Simulation summary

tetragonal YAu₈ (I4/mmm) | DFT (r2SCAN) | unscreened intraband plasma energy: 5.28 eV | smallest eigenvalue of the unscreened plasma frequency tensor: 4.82 eV | energy of the lowest plasmon mode: 10.82 eV | plasmonic figure of merit −ε′/ε″ at 633 nm: 1.4 | percentage of solar radiation absorbed by an opaque slab: 29 % | light transmittance τv of a 10 nm layer: 45 %
monoclinic Ta₃Nb₆Rh (P2₁/m) | DFT (r2SCAN) | average QTAIM atomic volume of Ta: 18.4 Å3 | average QTAIM atomic volume of Nb: 16.7 Å3 | average QTAIM atomic volume of Rh: 20.3 Å3
triclinic C₁₈H₂₄CuN₆O₆ (P1̄) | r2SCAN+rVV10 | electron DOS mass mde: 8.7 m_0 | effective density of states at the conduction band edge at room temperature: 6.4e+20 per cm³ | spacing of the two lowest conduction bands in the spin channel of the CBM: 1.60 eV | E_CBM(opposite spin) − E_CBM: 1.65 eV | hole effective mass: 26 m_0 | hole DOS mass mdh: 8.9 m_0
LaRu2GeP (I4mm), 99Ru Mössbauer spectrum | DFT (r2SCAN) | isomer shift at Ru nuclei with respect to a metallic Ru absorber: -0.44 mm/s | quadrupolar coupling constant at the Ru nucleus: 0.20 mm/s | principal EFG component Vzz at the Ru site: 2.55 ×10²¹ V/m² | ηQ(Ru): 0.66
monoclinic RaCaGdBiO₆ (C2/c) | DFT (r2SCAN) | minimum Bi–O interatomic distance: 2.08 angstrom | minimum Gd–O interatomic distance: 2.23 angstrom | minimum Ca–O interatomic distance: 2.40 angstrom | minimum Ra–O interatomic distance: 2.78 angstrom
tetragonal ZrCo₂B₂ (I4/mmm) | DFT (r2SCAN) | ⟨q_Bader⟩(Zr): 1.83 e | ⟨q_Bader⟩(Co): -0.25 e | ⟨q_Bader⟩(B): -0.66 e
monoclinic Ba₂Cu₂HfSe₅ (C2/m) | r2SCAN+rVV10 | average QTAIM atomic volume of Ba: 26.1 Å3 | average QTAIM atomic volume of Cu: 13.9 Å3 | average QTAIM atomic volume of Hf: 13.8 Å3 | average QTAIM atomic volume of Se: 30.4 Å3
VMnFe4 (P2/c) | DFT (r2SCAN) | average QTAIM atomic volume of V: 10.7 Å3 | average QTAIM atomic volume of Mn: 11.8 Å3 | average QTAIM atomic volume of Fe: 12.8 Å3
orthorhombic C₅H₉NO₂ (P2₁2₁2₁) | r2SCAN+rVV10 | average volume per atom: 7.7 Å3/atom; vs observed: volume = 7.97 Å³/atom (diffraction)
monoclinic U₂W₃Si₄ (P2₁/c) | DFT (r2SCAN) | net magnetic moment μ: 0.49 μ_B/atom
orthorhombic Ba₂CaWN₄ (Fddd) | r2SCAN shifted to the HSE06 gap | RI at 589 nm (along a): 2.50 | real part of the refractive index for E ∥ b at 589 nm: 2.57 | c-axis refractive index at 589 nm: 2.47
hexagonal YMoGe₃ (P6₃/mmc) | DFT (r2SCAN) | E_f: -0.36 eV/atom
monoclinic C₁₂H₁₈IN (P2₁) | r2SCAN+rVV10 | average volume per atom: 9.6 Å3/atom
V2Os3Si2 (R3m) | DFT (r2SCAN) | reflectivity (450 nm): 58 % | reflectivity (550 nm): 57 % | reflectivity (633 nm): 55 % | reflectivity (650 nm): 55 %
Hf3NiC (Cmcm) | DFT (r2SCAN) | ⟨q_Bader⟩(Hf): 1.42 e | ⟨q_Bader⟩(Ni): -1.98 e | ⟨q_Bader⟩(C): -2.26 e
monoclinic NiMn₁₀N₈ (C2/m) | hybrid DFT (HSE06) | calculated band gap Eg: 0.00 eV